Simulation summary

Q: What does DFT-LDA give for Sn5SSe4 (110) (space group I4/mmm) (11.8 Å film)?
A: The calculated energy band gap is 0.63 eV.

Q: What does DFT-LDA give for substitutional Al on the Si site in Cu2MnSiS4 (space group I-42m) (1 in 5)?
A: The total magnetic moment per cell is 24 μB and the maximum local spin moment is 4.572 μB.

Task: estimate the r2SCAN meta-GGA result for Pt5AgZn6 (space group Cmmm).
Answer: a-axis lattice constant 4.030 angstrom, b-axis length 12.09 angstrom, lattice constant c 7.065 angstrom, calculated density 14.24 g cm⁻³, avg. NN distance rNN 2.654 angstrom and shortest interatomic distance 2.641 angstrom

Task: estimate the SOGGA result for HfZr2Zn3 (110) (space group P4/mmm) (7.0 Å film) (remark: doubtful: it includes the strain energy of another functional's geometry).
Answer: surface energy 2.01 J/m²

Q: What does sX-LDA give for a (11-20) film of KIrS2 (about 11 Å thick (on the ordered crystal's own axes))?
A: The E_vac − E_VBM is 4.14 eV.

Task: estimate the HISS+SOC result for Ti2WSi2 (100) (space group P4/mbm) (9.7 Å film) (remark: doubtful: it includes the strain energy of another functional's geometry).
Answer: surface energy 3.06 J/m²

Task: estimate the DFT (PBEsol) result for substitutional Sn on the In site (site 1 of 2) in InGaP2 (space group Cm) (12.5% Sn).
Answer: calculated largest eigenvalue gap in the neighborhood of the Fermi level 0.813 eV and calculated highest occupied to lowest unoccupied eigenvalue gap 0.000 eV
Experimentally, undoped InGaP2 (alloy, F-43m) has a band gap of 1.9 eV (295 K).

Task: estimate the HSE06 hybrid DFT result for the (110) surface of CaPdBi (space group F-43m) (11.8 Å film).
Answer: DOS near EF (about ±0.2 eV) 0.396 states/eV per atom

Task: estimate the r2SCAN+rVV10 result for Ru4Ni3 (001) (space group C2/m) (15.2 Å film).
Answer: electron work function 4.78 eV

Task: estimate the r2SCAN meta-GGA result for substitutional Zr on the W site in HfNb3WC5 (space group R3m) (1 in 4).
Answer: energy of substitution -2.90 eV

Q: What does DFT (PBEsol) give for Cu3Au-type HfIr3?
A: The longitudinal wave velocity of the polycrystalline aggregate is 5.052 km s⁻¹, the transverse wave speed cT in a polycrystalline solid is 2.840 km s⁻¹ and the θD from elastic constants is 380.7 K.

Task: estimate the DFT (PBEsol) result for TiAgIn (space group C2/m).
Answer: lowest zone-center optical phonon frequency (negative if imaginary) 69.94 cm⁻¹